Computed values

tetragonal NiMo (space group #123)
functional: PBEsol+SOC
calculated VBM–CBM gap: 0.00 eV

PdAuSn8 (space group C222), +1.5% biaxial strain in the (001) plane
functional: DFT (PBE)
cell volume per atom: 25.8 Å³/atom

groutite (HMnO₂), started as Pnma
functional: DFT (PBEsol)
remark: not the ground state
net magnetization: 1.00 μB/atom

monoclinic TiGeSiO₆ (space group #3), -1% biaxial strain in the (001) plane
functional: MACE-MPA-0 (machine-learned potential)
elastic strain energy: 1.351 meV per atom
⟨σ_∥⟩ (tension positive): -1.277 GPa

tetragonal Y₂Ti₂O₅S₂ (space group #139), at 4 GPa
functional: DFT (r2SCAN)
cell volume per atom: 14.5 Å³/atom

trigonal ScBN₂ (space group #156)
functional: DFT (PBE)
ρ_calc: 3.372 g/cm3
nearest-neighbor distance averaged over all atoms: 1.698 Å
a-axis lattice constant: 3.089 Å
cell parameter along the c axis: 4.992 Å
mean bond length between the Sc site and its 4 nearest neighbours: 2.024 Å

orthorhombic HfSi₂O₆ (space group #21)
functional: hybrid DFT (HSE06)
calculated VBM–CBM gap: 6.64 eV

L21 TiNi₂In, +0.75% biaxial strain in the (001) plane
functional: LAK
near-Fermi-level density of states (DOS, window half-width ≈ 0.2 eV): 0.815 states/eV per atom
mean Fermi velocity ⟨v_F⟩: 2.976 10⁵ m/s

trigonal WMoS₂Se₂ (space group #156), +4.5% biaxial strain in the (0001) plane
functional: PBE+D3(BJ)
frequency of the lowest Γ-point optical mode (negative values denote imaginary frequencies): 27.52 cm^-1

rhombohedral B₂CS (space group #160), +1.2% biaxial strain in the (11-20) plane
functional: PET-MAD-S 1.6 (machine-learned potential)
elastic strain energy: 3.343 meV per atom
⟨σ_∥⟩ (tension positive): 4.713 GPa

hexagonal Ta₄Ti₂C₃N₃ (space group #189)
functional: DFT (r2SCAN)
calculated VBM–CBM gap: 0.00 eV

β-HgS (space group F-43m), on the lattice of CdS
functional: hybrid DFT (HSE06)
calculated minimum direct band gap: 0.302 eV
lab value: HgS (F-43m): optical gap 0.54 eV (film, absorption edge from transmission and reflection)

rhombohedral In₂PAs (space group #160)
functional: DFT (LDA)
remark: doubtful
G_Hill: 29.08 GPa
VRH-averaged elastic modulus E: 75.72 GPa
C11: 108.3 GPa
C12: 47.56 GPa
C13: 36.08 GPa
C33: 117.1 GPa

monoclinic Fe₂Ni (space group #12), +1% biaxial strain in the (001) plane, other dimensions held
functional: MACE-MPA-0 (machine-learned potential)
elastic strain energy: 2.378 meV per atom
⟨σ_∥⟩ (tension positive): 3.239 GPa

tetragonal Nb₂MnFe (space group #123)
functional: PET-OMat-S (machine-learned potential)
C44: 59.89 GPa
Poisson's ratio from the Hill-averaged bulk and shear moduli: 0.337
longitudinal wave velocity of the polycrystalline aggregate: 5.729 km s⁻¹
transverse elastic wave velocity in the polycrystal: 2.841 km s⁻¹
elastic Debye temperature θ_D: 389.3 K

rhombohedral LaScBiAlO₆ (space group #146), -3.6% uniaxial strain along [1-100], other dimensions held
functional: DFT (PBE)
elastic strain energy: 15.04 meV per atom
uniaxial stress (tension positive): -9.874 GPa

monoclinic Hf₂ZrTiS₈ (space group #10)
functional: PET-OMat-S+D3(BJ) (machine-learned potential)
G_Hill: 29.49 GPa
VRH-averaged elastic modulus E: 72.74 GPa
Poisson's ratio from the Hill-averaged bulk and shear moduli: 0.233

orthorhombic WRe (space group #65), at 16 GPa
functional: DFT (LDA)
near-Fermi-level density of states (DOS, window half-width ≈ 0.2 eV): 0.772 states/eV per atom
enthalpy relative to the CsCl-type phase: 27.75 meV per atom

orthorhombic Ir₅Co₃Al₈ (space group #38)
functional: DFT (LDA)
a-axis lattice constant: 2.928 Å
lattice parameter b: 5.841 Å
cell parameter along the c axis: 23.23 Å
ρ_calc: 11.31 g/cm3
nearest-neighbor distance averaged over all atoms: 2.497 Å
shortest Co–X distance (X in the first shell): 2.435 Å

HfSiC2 (space group P3m1)
functional: DFT (PBEsol)
ΔE_f: -0.10 eV per atom

4H-SiC, -1% biaxial strain in the (0001) plane
functional: DFT (PBE)
hole effective mass (harmonic mean over directions): 0.714 m_0
elastic strain energy: 3.950 meV per atom
⟨σ_∥⟩ (tension positive): -6.064 GPa
lab value: unstrained SiC (4H, P63mc): hole mass 1 m_e (density-of-states)

tetragonal Sr₂HfSnO₆ (space group #123), at 1.5 GPa
functional: TPSS
calculated VBM–CBM gap: 2.68 eV

rhombohedral Ga₂Al₃As₅ (space group #160), -4.5% biaxial strain in the (10-10) plane, other dimensions held
functional: PET-OMat-S (machine-learned potential)
elastic strain energy: 52.38 meV per atom
⟨σ_∥⟩ (tension positive): -8.614 GPa

MgSiPAs (space group R3m), +1.5% biaxial strain in the (0001) plane
functional: LAK
calculated VBM–CBM gap: 0.00 eV